[SCAN] Pd₂SrAsP (space group #42): computed band gap = 0.00 eV
[DFT-r2SCAN] SnGeTe2 (space group Pmn21), Bi substituting for Sn, 12.5% Bi: density of states within about 0.4 eV of the Fermi level = 0.124 states/eV per atom
[DFT-PBEsol] ZnHgS₂ (space group #156): elastic constant C13 = 47.96 GPa, elastic constant C33 = 127.9 GPa, elastic constant C44 = 19.94 GPa
[DFT-PBEsol] SnBaS₂(010) (space group #14), 12.1 Å thick film: surface energy = 0.23 J/m2
[PBE+D3(BJ)] 1T-platinum diselenide, 2D sheet, 1L: mean distance to the nearest neighbour = 2.517 Å, height between the outermost atoms = 2.656 Å, lattice constant a = 3.703 Å
[DFT-PBE] Ge₂AsP, 2D sheet: energy of mixing from GeP and GeAs as such sheets = 3.35 meV/atom
[DFT (LDA)] VNbBi₂O₈ (space group #119): computed band gap = 2.59 eV
[DFT-PBE] Sc2InN3 (space group Immm), (010) surface, 6.8 Å film (remark: doubtful: it includes the strain energy of another functional's geometry): surface energy = 0.98 J/m2
[DFT-PBE] Hf2CN (space group P4/mmm), (110) surface, 4.6 Å film: work function = 2.64 eV
[PET-OMat-S+D3(BJ) (machine-learned potential)] platinum disulfide (space group #164): formation energy = -0.49 eV/atom [experimental value: formation enthalpy = -109 kJ/mol (trigonal)]
[DFT-PBEsol] FePI (space group #31), neutral Cuᵢ center, 24-atom simulation cell, with respect to the elemental phases: formation energy = 1.47 eV
[DFT-PBE] Al₃Ga₂Sb₄As (space group #8), neutral Alᵢ center, 30-atom simulation cell, with respect to the elemental phases: formation energy = 1.52 eV
[DFT-PBEsol] hcp aluminum(101̄0), 12.3 Å thick film: surface energy = 0.95 J/m2 [experimental value: Al (Fm-3m): mean surface energy = 1.14 J/m² (at 23-32% of melting temperature, possibly oxidized surface, void annealing)]
[rSCAN] Al₄ZnMgO₈ (space group #216) (remark: doubtful): hole mass (harmonic mean over directions) = 1.134 m_e
[DFT-PBEsol] perovskite magnesium metagermanate (space group #62): formation energy = -2.14 eV/atom [experimental value: MgGeO3 (phase not stated): formation enthalpy = -1208.3 kJ/mol (298 K)]
[PW91] Pt2Si3 (space group P63/mmc), Pd substituting for Pt, 1 in 12 (remark: doubtful: it includes the strain energy of another functional's geometry): substitution energy = 0.56 eV
[DFT-PBE] C11b CuHf₂ (remark: doubtful: it includes the strain energy of another functional's geometry): formation energy = -0.13 eV/atom
[DFT-r2SCAN] MoWTi₂Si₄ (space group #25): formation energy = -0.31 eV/atom
[PBE+D3(BJ)] GaInAsSb (space group #156), neutral v_As center (next to 1 Ga and 3 In), 32-atom simulation cell, with respect to the elemental phases (remark: doubtful: it includes the strain energy of another functional's geometry): formation energy = 2.32 eV
[optB88-vdW] rock-salt zirconium nitride(001) (space group #225), 4.6 Å thick film: work function = 3.06 eV [experimental value: ZrN (Fm-3m): work function = 3.9 eV]
[DFT-r2SCAN] δ-WN (space group P-6m2): volume = 10.2 Å³/atom [experimental value: volume = 10.23 Å³/atom (diffraction)]
[DFT-PBE] ReMo (space group #166): density of states within about 0.2 eV of the Fermi level = 0.912 states/eV per atom, mean Fermi velocity = 6.336 10⁵ m/s
[optB88-vdW] Hf4CN3 (space group Pm-3m), Ge substituting for C, 1 in 4 (remark: doubtful: it includes the strain energy of another functional's geometry): substitution energy = 5.15 eV
[RPBE] gallium nitride(101̄0), 5.5 Å thick film: electron affinity = 3.57 eV [experimental value: electron affinity = 4.06 eV ((10-10) face, scanning tunnelling spectroscopy in vacuum)]
[r2SCAN+rVV10] lithium magnesium nitride(101) (space group #131), 11.5 Å thick film: computed smallest direct gap = 1.555 eV [experimental value: bulk LiMgN (alloy, Fm-3m): band gap = 3.3 eV]
[r2SCAN+D3(BJ)] cadmium telluride, neutral v_Te center, supercell of 32 atoms, under cadmium-rich conditions (remark: doubtful: it includes the strain energy of another functional's geometry): formation energy = 2.13 eV
[DFT (LDA)] Zr₅Ge₃ (space group #193), Ga_Ge center, x_Ga = 8.33%: density of states within about 0.4 eV of the Fermi level = 0.511 states/eV per atom
[PBE+D3(BJ)] trigonal Cd2SbAuTe5 (space group P3m1), neutral Te-on-Au antisite defect, supercell of 36 atoms: density of states within about 0.4 eV of the Fermi level = 0.415 states/eV per atom
[DFT-PBEsol] Mo₆W(112̄0) (space group #148), 17.6 Å thick film: surface energy = 3.32 J/m2
[DFT (LDA)] FeB-type TiSi (space group Pnma), (100) surface, 12.9 Å film (remark: doubtful: it includes the strain energy of another functional's geometry): surface energy = 2.81 J/m2
[DFT-PBEsol] α-PbO2-type germanium dioxide(100), 8.7 Å thick film: ionization potential = 8.41 eV
[DFT-r2SCAN] Pd₂GeSi(100) (space group #31), 5.2 Å thick film (remark: doubtful: it includes the strain energy of another functional's geometry): surface energy = 1.26 J/m2